Simulation summary

GGA-PBEsol gives a 2D sheet of MoSeTe (+2% equibiaxial in-plane strain) (remark: without LO-TO splitting) a highest phonon wavenumber at q = 0 (without LO–TO splitting) of 321 1/cm.

r²SCAN predicts that CuAu-I ordered InGaAs2 (P-4m2) (remark: without LO-TO splitting) has a highest phonon wavenumber at q = 0 (without LO–TO splitting) of 248 1/cm.

MACE-MPA-0 (machine-learned potential) predicts that Co₃Mn₅Pt₂ (P4/mmm) (remark: without LO-TO splitting) has a highest phonon wavenumber at q = 0 (without LO–TO splitting) of 265 1/cm.

DFT-LDA gives BN (F-43m) (-3% uniaxial strain along [111]) (remark: without LO-TO splitting) a highest phonon wavenumber at q = 0 (without LO–TO splitting) of 1165 1/cm. As measured, unstrained BN (F-43m) has a highest zone-centre phonon of 1054 cm⁻¹.

GGA-PBE gives LiRuN (P63mc) (+2.4% biaxial strain in the (0001) plane) (remark: without LO-TO splitting) a highest phonon wavenumber at q = 0 (without LO–TO splitting) of 580 1/cm.

DFT-LDA gives CSi (P6₃/mmc) (ε_[112̄0] = -2%, uniaxial) (remark: without LO-TO splitting) a highest phonon wavenumber at q = 0 (without LO–TO splitting) of 794 1/cm. In experiments on unstrained CSi (3C (zinc blende), F-43m), the highest zone-centre phonon is 797.5 cm⁻¹ (292 K, FTIR reflectance).

MACE-MPA-0 (machine-learned potential) gives ordered Sn₀.₂₅Ge₀.₂₅Si₀.₅O₂ (Pmmm) (remark: without LO-TO splitting) a highest phonon wavenumber at q = 0 (without LO–TO splitting) of 907 1/cm.

GGA-PBE gives ordered Mg₀.₅Zn₀.₅Sc₂O₄ (F4̄3m) (remark: without LO-TO splitting) a highest phonon wavenumber at q = 0 (without LO–TO splitting) of 604 1/cm.

SevenNet-0 (machine-learned potential) gives GaKO₂ (P6₃/mmc) (remark: without LO-TO splitting) a highest phonon wavenumber at q = 0 (without LO–TO splitting) of 551 1/cm.

PET-OMat-S (machine-learned potential) gives AlC₂W₃ (P6₃/mmc) (remark: without LO-TO splitting) a highest phonon wavenumber at q = 0 (without LO–TO splitting) of 640 1/cm.

PET-MAD-S 1.6 (machine-learned potential) predicts that CF₅Y₃ (P6̄2m) (remark: without LO-TO splitting) has a highest phonon wavenumber at q = 0 (without LO–TO splitting) of 451 1/cm.

SevenNet-l3i5+D3(BJ) (machine-learned potential) predicts that SrCaTiSnO6 (P4mm) (remark: without LO-TO splitting) has a highest phonon wavenumber at q = 0 (without LO–TO splitting) of 774 1/cm.